How well do first-principles methods describe NdGaGe2O7 (P21/c)?

Volume
- calculated, r²SCAN: 12.45 Å³/atom
- calculated, r²SCAN+rVV10: 12.33 Å³/atom
- lab: 12.31 Å³/atom (diffraction)